Simulation summary

WMo in Cmmm, no. 65
functional: DFT (PBEsol)
mean atomic volume: 16 A^3/atom

Mo2Se3Te in Cm
functional: PBE+D3(BJ)
mean atomic volume: 21 A^3/atom

B1 PbS
functional: DFT (PBE)
mean atomic volume: 27 A^3/atom
lab value: volume = 26.15 Å³/atom (diffraction)

In5GaPSb4As in Cm, no. 8
functional: DFT (PBE)
mean atomic volume: 32 A^3/atom

Hf3SiO8 in Immm, no. 71
functional: DFT (PBEsol)
mean atomic volume: 11 A^3/atom

cubic perovskite CsPbBr3
functional: DFT (PBEsol)
mean atomic volume: 40 A^3/atom
lab value: volume = 40.45 Å³/atom (diffraction)

Ta3MoCo2 in Fmm2, no. 42
functional: DFT (PBEsol)
mean atomic volume: 15 A^3/atom

Al in Fm-3m
functional: PET-OMat-S (machine-learned potential)
mean atomic volume: 16 A^3/atom
lab value: volume = 16.41 Å³/atom (diffraction)

Co2Cu in I4/mmm
functional: DFT (PBE)
mean atomic volume: 11 A^3/atom

hcp Ru in P63/mmc
functional: r2SCAN+rVV10
mean atomic volume: 13 A^3/atom
lab value: volume = 13.55 Å³/atom (diffraction)

Te-I
functional: DFT (PBEsol)
mean atomic volume: 32 A^3/atom
lab value: volume = 33.94 Å³/atom (diffraction)

fluorite-type PtAl2 in Fm-3m
functional: rev-vdW-DF2
mean atomic volume: 17 A^3/atom
lab value: volume = 17.20 Å³/atom (diffraction)

Sc2AlGaN4 in Cm, no. 8
functional: WC
mean atomic volume: 10 A^3/atom

TiNi in P4/mmm
functional: PET-OMat-S (machine-learned potential)
mean atomic volume: 14 A^3/atom
lab value: TiNi (P21/m): volume = 13.64 Å³/atom (diffraction)

CsKAg2TiTe4 in Pma2, no. 28
functional: r2SCAN meta-GGA
mean atomic volume: 35 A^3/atom

VCrF6 in R-3, no. 148
functional: CHGNet 0.3.0 (machine-learned potential)
mean atomic volume: 13 A^3/atom

ScBiSb2Te6 in Pm, no. 6
functional: PBE+D3(BJ)
mean atomic volume: 31 A^3/atom

hexagonal graphite (C)
functional: rev-vdW-DF2
mean atomic volume: 9 A^3/atom
lab value: volume = 8.82 Å³/atom (diffraction)

BeAl2O4 in P2_1/m, no. 11
functional: MACE-MPA-0 (machine-learned potential)
mean atomic volume: 11 A^3/atom
lab value: BeAl2O4 (Pnma): volume = 8.14 Å³/atom (diffraction)

alpha-Sn
functional: DFT (PBE)
mean atomic volume: 37 A^3/atom
lab value: volume = 34.19 Å³/atom (diffraction)

AlIn2GaP4 in P-42m, no. 111
functional: PBEsol+D3(BJ)
mean atomic volume: 22 A^3/atom

VS2 in P-3m1, no. 164
functional: r2SCAN+rVV10
mean atomic volume: 17 A^3/atom

hexagonal close-packed Tl
functional: CHGNet 0.3.0 (machine-learned potential)
mean atomic volume: 32 A^3/atom
lab value: volume = 28.04 Å³/atom (5 K, diffraction)

Mg2Cd2Zn2SO5 in Cm
functional: DFT (PBE)
mean atomic volume: 15 A^3/atom

SiGe3N4O2 in P1, no. 1
functional: SevenNet-0+D3(BJ) (machine-learned potential)
mean atomic volume: 13 A^3/atom

α-Ti in P6_3/mmc, no. 194
functional: DFT (PBE)
mean atomic volume: 17 A^3/atom
lab value: volume = 17.66 Å³/atom (diffraction)

Ta3Al2SiC5 in P1, no. 1
functional: RPBE
mean atomic volume: 11 A^3/atom

inverse perovskite Ca3SnO
functional: DFT (PBE)
mean atomic volume: 23 A^3/atom
lab value: volume = 22.59 Å³/atom (diffraction)

CuPt-ordered InGaAs2 in R3m
functional: PET-OMat-S (machine-learned potential)
mean atomic volume: 27 A^3/atom

NbMo2 in P-3m1
functional: DFT (PBE)
mean atomic volume: 16 A^3/atom

In3PSb2 in P3m1, no. 156
functional: DFT (PBE)
mean atomic volume: 33 A^3/atom

K3Ba in Fm-3m, no. 225
functional: DFT-LDA
mean atomic volume: 62 A^3/atom